DFT results

Compound  Space group  Theory  Remark  Result  lab value
LaBiIrO6  P21  r2SCAN  -  maximum atomic magnetic moment μ_max 1.00 μ_B; spontaneous magnetization 0.00 T; FM stabilisation energy against the most favourable competing order -68 meV per magnetic atom  -
LiCoFeO3  C2/c  r²SCAN+U  -  maximum atomic magnetic moment μ_max 3.96 μ_B; spontaneous magnetization 0.00 T; FM stabilisation energy against the most favourable competing order -88 meV per magnetic atom  -
NiAs-type manganese antimonide  -  r2SCAN  -  maximum atomic magnetic moment μ_max 3.88 μ_B; spontaneous magnetization 1.00 T; spin polarization ratio at the Fermi energy (absolute value) 4 %; FM stabilisation energy against the most favourable competing order 76.8 meV per magnetic atom  ordered moment 3.3 μB (powder, for Mn, 293 K, form factor extrapolated to H = 0, neutron diffraction), saturation magnetisation 0.892 T (298 K)
Ta2TeSe3  P63mc  vdW-DF-cx  the magnetic order is undecided  maximum atomic magnetic moment μ_max 0.14 μ_B; spontaneous magnetization 0.04 T; spin polarization ratio at the Fermi energy (absolute value) 0.0 %; FM stabilisation energy against the most favourable competing order 3 meV per magnetic atom  -
CuMnF6  P2/c  r2SCAN  -  maximum atomic magnetic moment μ_max 2.46 μ_B; spontaneous magnetization 0.00 T; FM stabilisation energy against the most favourable competing order -26 meV per magnetic atom  -
NaScCl3  Fddd  r2SCAN  -  maximum atomic magnetic moment μ_max 0.62 μ_B; spontaneous magnetization 0.00 T; FM stabilisation energy against the most favourable competing order -3 meV per magnetic atom  -
NiOsO3(OH)  Cc  r²SCAN+U  -  maximum atomic magnetic moment μ_max 1.64 μ_B; spontaneous magnetization 0.00 T  -
Rb2FeAuCl6  C2/m  r²SCAN+U+rVV10  -  maximum atomic magnetic moment μ_max 3.95 μ_B; spontaneous magnetization 0.00 T; FM stabilisation energy against the most favourable competing order -45 meV per magnetic atom  -
FeOs2O6  C2/m  r²SCAN+U  -  maximum atomic magnetic moment μ_max 3.93 μ_B; spontaneous magnetization 0.50 T; spin polarization ratio at the Fermi energy (absolute value) 12 %; FM stabilisation energy against the most favourable competing order 78.8 meV per magnetic atom  -
vanadyl molybdate (VMoO5)  P4/nmm  HSE06  -  maximum atomic magnetic moment μ_max 0.66 μ_B; spontaneous magnetization 0.00 T  VMoO5 (P4/n): ordered moment 0.41 μB (for V, 2 K, neutron powder diffraction)
lithium hexafluoroiridate(IV) (Li2IrF6)  P-31m  r2SCAN  -  maximum atomic magnetic moment μ_max 0.52 μ_B; spontaneous magnetization 0.00 T; FM stabilisation energy against the most favourable competing order -4 meV per magnetic atom  -
NbTe2  R-3m  r²SCAN+rVV10  -  maximum atomic magnetic moment μ_max 0.11 μ_B; spontaneous magnetization 0.02 T; spin polarization ratio at the Fermi energy (absolute value) 1 %; FM stabilisation energy against the most favourable competing order 0.0 meV per magnetic atom  -
CeNi5  P6/mmm  PBE  -  maximum atomic magnetic moment μ_max 0.29 μ_B; spontaneous magnetization 0.12 T; spin polarization ratio at the Fermi energy (absolute value) 45 %; FM stabilisation energy against the most favourable competing order 4 meV per magnetic atom  -
cupric chloride (CuCl2)  P42/mnm  r²SCAN+rVV10  -  maximum atomic magnetic moment μ_max 0.57 μ_B; spontaneous magnetization 0.00 T; FM stabilisation energy against the most favourable competing order -1 meV per magnetic atom  CuCl2 (monoclinic layered, C2/m): ordered moment 0.5 μB (for Cu, 2 K, neutron powder diffraction)
LiLaMgAu  F-43m  r2SCAN  -  maximum atomic magnetic moment μ_max 0.14 μ_B; spontaneous magnetization 0.11 T; spin polarization ratio at the Fermi energy (absolute value) 25 %; FM stabilisation energy against the most favourable competing order 23 meV per magnetic atom  -
Y4Fe3PdO12  P21/c  r2SCAN  -  maximum atomic magnetic moment μ_max 3.77 μ_B; spontaneous magnetization 0.00 T; FM stabilisation energy against the most favourable competing order -172 meV per magnetic atom  -